DFT results

According to PBEsol+U, MnSrO3 (P6_3/mmc) has a cell volume per atom of 12 Å³/atom.
According to PBEsol, InCo3BiS2 (R-3m) (-3% biaxial strain in the (0001) plane) has a net spin moment of 0.1 μB/atom.
At the PBEsol level, tetragonal BaC2 (I4/mmm) (remark: without LO-TO splitting) shows a maximum zone-center phonon frequency (no LO-TO splitting) of 1865 cm⁻¹. As measured, it has a highest zone-centre phonon of 1831 cm⁻¹ (powder, Raman).
According to PBEsol, L21 Zn2AgAu has a N(E) within ~0.2 eV of E_F of 0.235 states/eV per atom, a Fermi-surface average of v_F of 14.31 10⁵ m/s, a polycrystalline shear modulus in the Voigt-Reuss-Hill approximation of 26.42 GPa, a VRH-averaged elastic modulus E of 74.25 GPa, a second-order elastic constant C11 of 137.5 GPa and a second-order elastic constant C12 of 126.7 GPa.